Computed values

At the PET-MAD-S 1.6 (machine-learned potential) level, Sn5S2SeTe2 (R-3m) shows a volume of 28.2 Å³/atom.

According to rev-vdW-DF2, TiNBr (R-3m, #166) (-0.75% (0001) biaxial strain) has a volume of 16.0 Å³/atom. Experiment gives unstrained TiNBr (Pmmn) a volume of 18.26 Å³/atom (diffraction).

According to r²SCAN, CN (Pnnm, #58) (at a pressure of 8 GPa) has a volume of 6.0 Å³/atom.

At the HSE06 level, Zn₂OCl₂ (Fddd, #70) (uniaxially strained by +1% along [001]) shows a volume of 17.4 Å³/atom.

According to LDA, L12 Pd3Sn (Pm-3m) (-3% biaxial strain in the (111) plane) has a volume of 14.8 Å³/atom. When unstrained Pd3Sn (Pm-3m) is measured, the volume is 15.71 Å³/atom (diffraction).

At the HSE06 level, Rb2In2As2O (C2/m) shows a volume of 28.0 Å³/atom.

According to PET-OMat-S (machine-learned potential), FeCoSn₄ (I422, #97) has a volume of 19.0 Å³/atom.

At the N12 level, Sc₃GeN (Pm-3m, #221) (at a pressure of 6 GPa) shows a volume of 15.2 Å³/atom.

According to r2SCAN+rVV10, TiIr (P4/mmm) has a volume of 14.8 Å³/atom. Experiment gives it a volume of 15.21 Å³/atom (diffraction).

At the PBEsol level, TaNb₂Mo₃ (I4/mmm, #139) (ordered I4/mmm structure with 56% unlike-atom pairs) shows a volume of 16.3 Å³/atom.

At the SevenNet-l3i5+D3(BJ) (machine-learned potential) level, Hf₂SnS₄Se₂ (P3m1, #156) shows a volume of 22.9 Å³/atom.

At the PET-OMat-S (machine-learned potential) level, Hf₂Ga₃ (Cmcm, #63) shows a volume of 17.9 Å³/atom. In the lab, Hf2Ga3 (Fdd2) shows a volume of 17.53 Å³/atom (diffraction).

At the PBEsol level, double perovskite Ba₂CdWO₆ shows a volume of 14.5 Å³/atom.

According to WC, HfOs4Zn2Ge (P4/mmm) has a volume of 14.4 Å³/atom.

At the r2SCAN+D3(BJ) level, C₆Cl₄S₄ (P2₁/c, #14) (uniaxially strained by -1.2% along [001]) shows a volume of 19.9 Å³/atom.

At the HSE06 level, NbCoCu₄ (F-43m, #216) (-1.5% (001) biaxial strain) shows a volume of 12.2 Å³/atom.

According to r²SCAN, ordered Cs₀.₅Rb₀.₅NaSe₀.₅S₀.₅ (Amm2, #38) has a volume of 30.7 Å³/atom.

According to PBEsol, Sn₂Ta₂O₇ (C2/m, #12) (+3% (001) biaxial strain) has a volume of 14.1 Å³/atom. Experiment gives unstrained Sn2Ta2O7 (Fd-3m) a volume of 13.04 Å³/atom (diffraction).

At the rVV10 level, ordered VSnS₃.₅Se₀.₅ (P3m1, #156) shows a volume of 21.4 Å³/atom.

At the LDA level, CrRh₂Ge (I4/mmm, #139) shows a volume of 13.0 Å³/atom.

At the r2SCAN+rVV10 level, PbTl2Se2O8 (R-3m) shows a volume of 16.0 Å³/atom.

At the PBEsol level, VAg₂ (Cmcm, #63) (remark: doubtful) shows a volume of 16.0 Å³/atom.

At the r2SCAN+D3(BJ) level, C₂H₅N₃O₃ (Cc, #9) (at a pressure of 3 GPa) shows a volume of 7.3 Å³/atom. Measurements on C2H5N3O3 (Cc) at ambient pressure find a volume of 8.42 Å³/atom (77 K, diffraction).

At the BEEF-vdW level, TiPtNiCd (I-4m2, #119) shows a volume of 15.6 Å³/atom.